Calculated properties

When NaScTe2 (sodium scandium telluride) (space group R-3m, no. 166) is calculated with r²SCAN+rVV10, the mean atomic volume is 28.4 A^3/atom.

We ran r²SCAN+D4 on Hf3TiPo2 (space group Pmma) and found that its mean atomic volume is 25.6 A^3/atom.

When GdRhO3 (gadolinium rhodium oxide) (space group Pnma, no. 62) is calculated with BEEF-vdW, the mean atomic volume is 12.2 A^3/atom.

When Ti2W2AlC3 (titanium tungsten aluminum carbide) (space group P63/mmc, no. 194) is calculated with PBEsol, the mean atomic volume is 11.4 A^3/atom.

When Mg8Zn3GaSe12 (magnesium zinc gallium selenide) (space group Cm, no. 8) is calculated with r²SCAN, the mean atomic volume is 25.4 A^3/atom.

When Al15AsCu16S16Te16 (space group P1, no. 1) (nonmagnetic calculation) is calculated with B3LYP, the mean atomic volume is 24.0 A^3/atom.

When Th2Ta2O9 (thorium tantalum oxide) (space group C2221, no. 20) is calculated with r²SCAN, the mean atomic volume is 12.9 A^3/atom. As measured, it has a volume of 12.79 Å³/atom (diffraction).

We ran r²SCAN+rVV10 on Mg4HgS5 (space group I4/m) and found that its mean atomic volume is 18.3 A^3/atom.

When CsPd4Te2 (cesium palladium telluride) (space group Cmmm, no. 65) is calculated with r²SCAN, the mean atomic volume is 25.4 A^3/atom.

When K2Pb3O4 (potassium lead oxide) (space group P1, no. 1) is calculated with r²SCAN, the mean atomic volume is 22.3 A^3/atom.

We ran optB86b-vdW on RbK3Cu4Se4 (rubidium potassium copper selenide) (space group P-3m1, no. 164) and found that its mean atomic volume is 24.4 A^3/atom.

We ran r²SCAN+rVV10 on GeMgSb2 (space group I-42d, no. 122) and found that its mean atomic volume is 31.0 A^3/atom.